Computed values

| crystal | space group | case | method | remark | result | experiment |
|---|---|---|---|---|---|---|
| trigonal Sn6CuAu5 | P-3m1 | +1.6% equibiaxial strain in (0001), other strain components zero | GGA-PBEsol | - | density of states within about 0.4 eV of the Fermi level 0.346 states/eV per atom; energy relative to the unstrained cell 6.918 meV/atom; mean in-plane stress, positive in tension 2.971 GPa | - |
| rosiaite-type lead metaantimonate | - | ε_biax = +0.8% in the (10-10) plane | GGA-PBEsol | - | lowest optical phonon at the zone centre (negative if imaginary) 68.83 cm⁻¹; mean electronic relative permittivity 4.543; long-wavelength refractive index (mean over directions) 2.131 | unstrained PbSb2O6 (P-31m): refractive index = 2.092 (at 589 nm, in the basal plane, immersion in Cargille liquids) |
| tetragonal MnTiSr2O6 | P4/mmm | - | LAK | not the ground state | magnetic moment 0.30 μB per atom | - |
| rhombohedral tricalcium tungstate (Ca3WO6) | R-3 | ε_biax = -2% in the (0001) plane | GGA-PBEsol | - | calculated band gap 3.47 eV | unstrained Ca3WO6 (P21/c): band gap = 3.6 eV (powder, diffuse reflectance) |
| trigonal ordered Ge0.375Si0.625 | P3m1 | - | GGA-PBE | - | formation energy 0.03 eV per atom | - |
| orthorhombic Ti3SrBa2O9 | Cmm2 | ε_biax = -3.6% in the (010) plane | GGA-PBEsol | - | volume 11.8 Å³ per atom | - |
| trigonal ordered Sn0.3125Ge0.6875 | P3m1 | - | DFT-LDA | - | volume 25.2 Å³ per atom | - |
| orthorhombic germanium diselenide (GeSe2) | Fdd2 | - | DFT-LDA | - | calculated smallest direct gap 1.308 eV | GeSe2 (P21/c): band gap = 2.74 eV (at an unstated temperature) |
| hcp scandium | P63/mmc | under an applied pressure of 1.5 GPa | GGA-PBE | - | resistivity times mean free path, ρλ (in the basal plane) 13.80 10⁻¹⁶ Ω m²; resistivity times mean free path, ρλ (along c) 5.147 10⁻¹⁶ Ω m² | - |
| willemite-II silicon nitride | - | +0.75% axial strain in the [111] direction | GGA-PBEsol | doubtful | hole mass (harmonic mean over directions) 1.317 m_e | - |
| orthorhombic MnTlSrO4 | P212121 | - | PBE+U | - | magnetic moment 0.29 μB per atom | - |
| rhombohedral NbNaN2 | R-3m | - | r2SCAN meta-GGA | doubtful | hole mass (harmonic mean over directions) 0.341 m_e | - |